MoHfSe5 (I4mm) / PET-OMat-S (machine-learned potential) / average volume per atom: 40.8 Å³/atom
cubic perovskite SnPbO3 / PW91 / average volume per atom: 14.3 Å³/atom [measured: SnPbO3 (Fd-3m): volume = 15.39 Å³/atom (diffraction)]
AlHf (P-6m2), uniaxial strain ∥ [1-100]: -2% / PBEsol / average volume per atom: 19.0 Å³/atom
Al4GaP5 (Imm2), 1.5 GPa / GFN1-xTB (tight binding) / average volume per atom: 21.2 Å³/atom
novgorodovaite (CaCH2O3Cl) / r2SCAN / average volume per atom: 11.7 Å³/atom [measured: volume = 11.88 Å³/atom (diffraction)]
NbTiBa2S6 (P-3m1), uniaxial strain ∥ [1-100]: -0.8% / PBEsol / average volume per atom: 22.3 Å³/atom
MoWSi4 (Cmmm) / LDA / average volume per atom: 13.1 Å³/atom
AlIn5N4As2 (Cm) / PET-OMAD-S (machine-learned potential) / average volume per atom: 18.2 Å³/atom
Ti2ZrBaO7 (Imma) / PBEsol / average volume per atom: 12.2 Å³/atom
Si-I / PBE / average volume per atom: 20.4 Å³/atom [measured: volume = 20.02 Å³/atom (diffraction)]
BaSrZr2O6 (Amm2) / PBEsol / average volume per atom: 14.4 Å³/atom
hcp Ru (P63/mmc), +0.75% biaxial strain in the (10-10) plane / r2SCAN / average volume per atom: 13.7 Å³/atom [measured: unstrained Ru (P63/mmc): volume = 13.55 Å³/atom (diffraction)]
Ge3SiO8 (R-3) / MACE-MPA-0 (machine-learned potential) / average volume per atom: 8.6 Å³/atom
MoWO4 (Cmmm), uniaxial strain ∥ [010]: +1.5% / PBE / average volume per atom: 11.3 Å³/atom
InLi7O4 (Pmmm) / PBE+D3(BJ) / average volume per atom: 11.0 Å³/atom
MgCo2O4 (Fd-3m), started as I41/amd / PBE / average volume per atom: 9.7 Å³/atom
GaInS2 (P4/mmm) / PBEsol / average volume per atom: 19.7 Å³/atom
Al3PAs2 (P3m1) / PBE+D3(BJ) / average volume per atom: 21.9 Å³/atom
CsRbCr2F8 (Pmmn) / PBE+U / average volume per atom: 16.5 Å³/atom
Ru2PtNiGe4 (Pm) / PBEsol / average volume per atom: 14.6 Å³/atom
Sr2TiSnO6 (P4/mmm), at 8 GPa / LAK / average volume per atom: 12.4 Å³/atom
MoTaTi2Se8 (Pmm2), under biaxial strain of -2.4% in the (010) plane / rev-vdW-DF2 / average volume per atom: 20.8 Å³/atom
SnSi4C (P3m1), under biaxial strain of +0.8% in the (0001) plane / MACE-MPA-0 (machine-learned potential) (remark: doubtful: it relaxed to a cell whose proportions differ from the given one's by over 8%) / average volume per atom: 18.6 Å³/atom
BiRbTl2I6 (Fm-3m) / PBEsol / average volume per atom: 50.8 Å³/atom
Ta3Hf2C5 (C2/m), uniaxial strain ∥ [010]: -2% / PET-MAD-S 1.6 (machine-learned potential) / average volume per atom: 11.4 Å³/atom
BiGaMg10 (C2) / PBE / average volume per atom: 23.0 Å³/atom
Cd3Cu3P4 (P-43m) / PET-OMAD-S (machine-learned potential) / average volume per atom: 18.2 Å³/atom
GaIn7PSb7 (Cm) / PBEsol / average volume per atom: 32.5 Å³/atom
Y4Sc2InGaN8 (Cm), -1.2% biaxial strain in the (001) plane / CHGNet 0.3.0 (machine-learned potential) / average volume per atom: 13.1 Å³/atom
GaAsP2Se6 (R3) / rVV10 / average volume per atom: 26.2 Å³/atom
HfAg4Se2S2 (P-42_1m) / LDA / average volume per atom: 22.7 Å³/atom
Hf5CN4 (R-3m) / PET-MAD-S 1.6 (machine-learned potential) / average volume per atom: 11.8 Å³/atom